{"formula": "VAgAu4", "sg": "Pmmm", "xc": "r²SCAN", "incompressibility [GPa]": 135}
{"formula": "tetragonal Cu1 Ga1 Ge1 Ti1", "sg": "#129", "xc": "r²SCAN", "incompressibility [GPa]": 123}
{"formula": "pyrostilpnite silver thioantimonite", "xc": "r²SCAN", "incompressibility [GPa]": 30}
{"formula": "tetragonal Ag2 La1 Si1 Sn1", "sg": "#107", "xc": "r²SCAN", "incompressibility [GPa]": 84}
{"formula": "rhombohedral Ga1 Mg3 Sr2", "sg": "#166", "xc": "r²SCAN", "incompressibility [GPa]": 31}
{"formula": "triclinic Ag2 Au1 Cu1 F6", "sg": "#2", "xc": "r²SCAN", "incompressibility [GPa]": 56}
{"formula": "monoclinic manganese(II) metaphosphate", "sg": "#15", "xc": "r2SCAN+U", "incompressibility [GPa]": 57}
{"formula": "tetragonal Au4 Zr3", "sg": "#139", "xc": "r²SCAN", "incompressibility [GPa]": 148}
{"formula": "BaSr2Y6O12", "sg": "P-6", "xc": "r²SCAN", "incompressibility [GPa]": 122}
{"formula": "orthorhombic Ag1 Al1 Y2", "sg": "#51", "xc": "r²SCAN", "incompressibility [GPa]": 68}
{"formula": "orthorhombic Ga1 Mg3 Pd1", "sg": "#59", "xc": "r²SCAN", "incompressibility [GPa]": 66}
{"formula": "monoclinic Au2 Si4 Y3", "sg": "#12", "xc": "r²SCAN", "incompressibility [GPa]": 107}
{"formula": "orthorhombic Br1 Dy1 S1", "sg": "#59", "xc": "r2SCAN+rVV10", "incompressibility [GPa]": 27}
{"formula": "tetragonal Fe2 Rh3 Zn1", "sg": "#123", "xc": "r²SCAN", "incompressibility [GPa]": 210}
{"formula": "CrRh3", "sg": "Pm-3m", "xc": "r²SCAN", "incompressibility [GPa]": 241}
{"formula": "monoclinic Ag1 F7 Ru1", "sg": "#14", "xc": "r2SCAN+rVV10", "incompressibility [GPa]": 25}
{"formula": "rhombohedral ordered Ga0.5Al0.5P", "sg": "#160", "xc": "r²SCAN", "incompressibility [GPa]": 89}
{"formula": "hexagonal Mg2 Sc1 Zn6", "sg": "#191", "xc": "r²SCAN", "incompressibility [GPa]": 72}
{"formula": "Pd4Cu4Au", "sg": "I4/mmm", "xc": "r²SCAN", "incompressibility [GPa]": 171}
{"formula": "hexagonal As1 Au1 Ba1", "sg": "#187", "xc": "r2SCAN+rVV10", "incompressibility [GPa]": 61}
{"formula": "orthorhombic B3 Mo3 Ni1", "sg": "#63", "xc": "r²SCAN", "incompressibility [GPa]": 319}
{"formula": "orthorhombic O1 Sn1 Sr1 Te1", "sg": "#62", "xc": "r2SCAN+rVV10", "incompressibility [GPa]": 32}
{"formula": "rhombohedral C3 In2 Zr5", "sg": "#166", "xc": "r²SCAN", "incompressibility [GPa]": 138}
{"formula": "tetragonal Ga5 Pt1 Zr1", "sg": "#123", "xc": "r²SCAN", "incompressibility [GPa]": 114}
{"formula": "tetragonal ordered Ba0.5Sr0.5WO4", "sg": "#119", "xc": "r²SCAN", "incompressibility [GPa]": 61}
{"formula": "tetragonal Ag2 Ba1 Ge2", "sg": "#139", "xc": "r²SCAN", "incompressibility [GPa]": 64}
{"formula": "tetragonal Al1 Pt12 Sn3", "sg": "#123", "xc": "r²SCAN", "incompressibility [GPa]": 227}
{"formula": "hexagonal Au3 Yb7", "sg": "#186", "xc": "r²SCAN", "incompressibility [GPa]": 39}
{"formula": "Ta2Pd9Ga", "sg": "P4/mmm", "xc": "r²SCAN", "incompressibility [GPa]": 204}
{"formula": "tetragonal Nb8 Ru1", "sg": "#139", "xc": "r²SCAN", "incompressibility [GPa]": 192}
{"formula": "tetragonal Nb1 Ni1 Pt1 Rh1", "sg": "#119", "xc": "r²SCAN", "incompressibility [GPa]": 257}
{"formula": "epsilon-Cu3Sn", "sg": "Cmcm", "measured": "Cu3Sn (Pmmn): bulk modulus 113.8 GPa (ultrasonic pulse-echo)", "xc": "r²SCAN", "incompressibility [GPa]": 124}